First-principles data

## LiYTa (P6₃/mmc), constrained to the LiScTa lattice
PBE results
D(E) averaged from about 0.2 eV below to about 0.2 eV above EF: 1.163 states/eV per atom

## zirconium titanate (P2₁/m)
r2SCAN results
remark: doubtful: the cell's symmetry or starting geometry may have kept it from a lower structure
shortest Ti nearest-neighbour distance: 1.749 angstrom
longest Ti–X distance (X = first-shell neighbor): 2.043 angstrom

## RuSi2 (Fm-3m)
PBE results
mass per unit volume: 5.681 g/cm^3
mean nearest-neighbor separation: 2.462 angstrom
cell length a: 5.686 angstrom
average Ru-site bond length (8 nearest neighbors): 2.462 angstrom

## HfNb₂N₃ (P-3m1)
r2SCAN results
D(E) averaged from about 0.2 eV below to about 0.2 eV above EF: 0.399 states/eV per atom

## GaAl₃N₂P₂ (Pm)
PBE results
volume per atom: 15.2 Å^3/atom

## TaNb₃P₄ (Pmm2), +2.4% (010) biaxial strain
r2SCAN results
volume per atom: 16.3 Å^3/atom

## Cs3Bi7Se12 (Cm), +1% uniaxial strain along [100]
PBEsol results
volume per atom: 32.7 Å^3/atom
expt.: unstrained Cs3Bi7Se12 (Cm): volume 33.29 Å³/atom (293 K, diffraction)

## Sb₂SeTe₂, nanosheet, under an in-plane biaxial strain of +2.4%
PBEsol results
E(ε) − E(0): 8.352 meV/atom
mean in-plane stress (σxx + σyy)/2 (negative in compression): 1.821 N/m

## B2 YZn (Pm-3m)
PBEsol results
D(E) averaged from about 0.2 eV below to about 0.2 eV above EF: 1.142 states/eV per atom
mean carrier speed at the Fermi energy: 2.914 10⁵ m/s

## Ga₂AlBN₄ (Cm), at 6 GPa
r2SCAN results
remark: doubtful
directional harmonic mean hole mass ⟨1/mh*⟩⁻¹: 1.058 m₀

## CuCrHfSe₄ (P2/m), -2% strain applied along the [001] axis
PBEsol results
longest Cu–X distance (X = first-shell neighbor): 2.626 angstrom
mean ε_trans: 0.549 %

## Nb4V2C3N3 (P3m1), +3% biaxial strain in the (11-20) plane
r2SCAN+rVV10+SOC results
D(E) averaged from about 0.4 eV below to about 0.4 eV above EF: 0.505 states/eV per atom

## Hg₂SSe (P4/mmm)
PBEsol results
lowest optical-branch frequency at the BZ center (negative for an imaginary mode): 38.15 cm⁻¹

## MnFeCoPd (Amm2), -1.5% (001) biaxial strain
PBE results
magnetic moment per atom: 2.16 μB/atom

## Zr₃Si₃N₈ (R3)
PBEsol results
static dielectric constant: 20.7

## lutetium pyrosilicate (C2/m)
PBE results
average electron effective mass: 0.46 m₀

## YPd₂Si₂ (I4/mmm)
LDA+SOC results
D(E) averaged from about 0.2 eV below to about 0.2 eV above EF: 0.499 states/eV per atom

## Ti₂NbMoN₄ (P3m1), +0.5% strain applied along the [1-100] axis
TPSS results
D(E) averaged from about 0.2 eV below to about 0.2 eV above EF: 0.645 states/eV per atom

## GeSi₃ (R3m)
PET-OMat-S (machine-learned potential) results
remark: without LO-TO splitting
highest phonon wavenumber at q = 0 (without LO–TO splitting): 485 cm⁻¹
expt.: Si0.75Ge0.25 (diamond-type random alloy, Fd-3m): highest zone-centre phonon 502 cm⁻¹ (film, 300 K, Raman scattering)

## Cd4S2SeTe (I-4m2)
r2SCAN results
mass per unit volume: 6.477 g/cm^3
mean nearest-neighbor separation: 2.731 angstrom
cell length a: 5.711 angstrom
c: 11.32 angstrom
average Cd-site bond length (6 nearest neighbors): 2.850 angstrom

## WCoGe (P-62m), spins ferromagnetic
r2SCAN results
magnetic moment per atom: 0.52 μB/atom

## NiFe (Pmmn), +1% (001) biaxial strain
PBEsol results
volume per atom: 10.9 Å^3/atom
expt.: unstrained NiFe (P4/mmm): volume 11.49 Å³/atom (diffraction)

## Fe₂PtNi (Pmmm)
EAM (force field) results
volume per atom: 11.8 Å^3/atom

## Ge3Si3N8 (P-6)
PBEsol results
average electron effective mass: 0.36 m₀

## MgSnO₂ (P4mm)
LDA results
average electron effective mass: 0.58 m₀

## Mg₃S₂Se (P3m1)
LDA results
E_f: -1.42 eV/atom

## SnGe₃O₈ (Immm), +0.8% strain applied along the [010] axis
HSE06@PBE results
calculated direct band gap: 2.953 eV

## CsRbI₈ (Pc), +2% (001) biaxial strain
PBE results
volume per atom: 53.5 Å^3/atom

## AlGaS₃ (R32)
PBEsol results
elastic-constant Debye temperature TD: 444.4 K

## AlB2-type niobium diboride
PBE results
volume per atom: 9.3 Å^3/atom

## wurtzite CuCl (P63mc), -3% uniaxial strain along [11-20]
SevenNet-l3i5+D3(BJ) (machine-learned potential) results
E(ε) − E(0): 1.115 meV/atom
applied uniaxial stress (σ > 0 for tension): -0.620 GPa

## Pb₂SeTe (R-3m), +2% (0001) biaxial strain
GFN1-xTB (tight binding) results
E(ε) − E(0): 5.597 meV/atom
average in-plane normal stress (+ tensile, − compressive): 1.631 GPa